Calculations on KAg2PS4 (I-42m) with revPBE yield an enthalpy of formation of -0.45 eV atom⁻¹. As measured, Cr3Ir (Pm-3n) has a Debye temperature of 449 K (A15). With RPBE, we obtain for Cr3Ir (#223) a longitudinal velocity of sound of 5.49 km/s, a transverse sound velocity of 3.07 km/s and a Debye temp. of 429 K. Experimentally, ZrGeTe4 (Cmc21) has an optical gap of 0.5 eV (roughly, an indirect gap, at room temperature, from a Tauc plot, on bulk flakes). With G0W0@PBE, we obtain for ZrGeTe4 (#36) (lattice parameters and atomic positions from r2SCAN+rVV10) a calculated band gap Eg of 0.64 eV. When ZrPd3 (P63/mmc) is measured, the volume is 15.74 Å³/atom (diffraction). With r2SCAN, we obtain for D024 ZrPd3 a cell volume per atom of 16.1 Å3/atom. When ZnS (phase not stated) is measured, the electronic permittivity is 5.2. With LDA, we obtain for wurtzite ZnS (P63mc) an ion-clamped dielectric constant of 6.11. Calculations on Pb3BiV3O12 (Cc) with PBE yield a lattice constant a of 10.987 Å, a lattice constant b of 15.547 Å and a β of 125.33 degrees. With r²SCANh, we obtain for cubic perovskite thallium manganese chloride (#221) a bulk modulus B0 of 39 GPa. Calculations on antimony trifluoride (#40) with r²SCAN-L yield a calculated direct band gap of 5.24 eV. Experiment gives Al (Fm-3m) a volume of 16.41 Å³/atom (diffraction). Calculations on Al (Fm-3m) with LAK yield a cell volume per atom of 15.8 Å3/atom. As measured, SbSeI (Pnma) has a volume of 31.15 Å³/atom (diffraction). Calculations on SbSeI (Pnma) with r2SCAN yield a cell volume per atom of 34.0 Å3/atom. Calculations on post-perovskite calcium iridate with HSE06+D3 yield an enthalpy of formation of -1.79 eV atom⁻¹. Measurements on RbI (Fm-3m) find a band gap of 6.1 eV (rocksalt). Calculations on rock-salt RbI (Fm-3m) with B3LYP yield a calculated band gap Eg of 5.01 eV. With HSE06, we obtain for rock-salt SmTe (Fm-3m) (4f electrons in the valence) an enthalpy of formation of -1.97 eV atom⁻¹. Calculations on alpha-beryllium hydride (#72) with HSE06 yield a bulk modulus B0 of 25 GPa. Calculations on BiSbTeSe2 (#160) with r²SCAN+rVV10 yield a cohesive energy of 2.97 eV atom⁻¹. In experiments on EuTe (Fm-3m), the formation enthalpy is -389.9 kJ/mol. With r²SCAN+D4, we obtain for rocksalt europium telluride an enthalpy of formation of -1.98 eV atom⁻¹. With vdW-DF3-opt2, we obtain for GdIn3 (#221) an enthalpy of formation of -0.47 eV atom⁻¹. Experimentally, CdS (P63mc) has a volume of 25.12 Å³/atom (diffraction). With rev-vdW-DF2, we obtain for hexagonal cadmium sulphide a cell volume per atom of 25.4 Å3/atom. When Na2ZnSn2S6 (Fdd2) is measured, the volume is 25.28 Å³/atom (293 K, diffraction). Calculations on Na2ZnSn2S6 (#43) with B3LYP yield a cell volume per atom of 27.6 Å3/atom. As measured, NH4Cl (solid, Pm-3m) has a formation enthalpy of -314.4 kJ/mol, or -0.5431 eV/atom (298 K). Calculations on CsCl-type ammonium chloride (#215) with BEEF-vdW yield an enthalpy of formation of -0.55 eV atom⁻¹. Calculations on rhombohedral neodymium aluminate with HSE06 (remark: of the electrons alone, at long wavelengths) yield a refractive index of 2.02 and a birefringence of 0.0272. With HSE06, we obtain for AlBr3 (P21/c) (remark: it relaxed far from the starting structure) a lattice constant a of 7.666 Å, a lattice constant b of 10.342 Å, a lattice parameter c of 9.363 Å and a β of 95.95 degrees. In experiments on Ga2Sn2S5 (Pna21), the volume is 23.33 Å³/atom (diffraction). Calculations on Ga2Sn2S5 (#33) with HSEsol yield a cell volume per atom of 23.1 Å3/atom. When RbF (Fm-3m) is measured, the shear modulus is 13 GPa (rocksalt), the Young's modulus is 33.35 GPa (NaCl structure, polycrystal, 298 K, Voigt-Reuss-Hill average of single-crystal constants, from single-crystal elastic constants), the Poisson's ratio is 0.299 (NaCl structure, polycrystal, 298 K, Voigt-Reuss-Hill average of single-crystal constants, from single-crystal elastic constants), the C11 is 55.25 GPa (300 K) and the C12 is 14.49 GPa (NaCl type, single crystal, 300 K). Calculations on B1 rubidium fluoride with revPBE+D3 yield an effective isotropic shear modulus μ of 12.8 GPa, a polycrystalline elastic modulus E of 32.5 GPa, a polycrystalline Poisson's ratio ν of 0.268, an elastic modulus C11 of 49.4 GPa, an elastic modulus C12 of 10.3 GPa and an elastic modulus C13 of 10.3 GPa.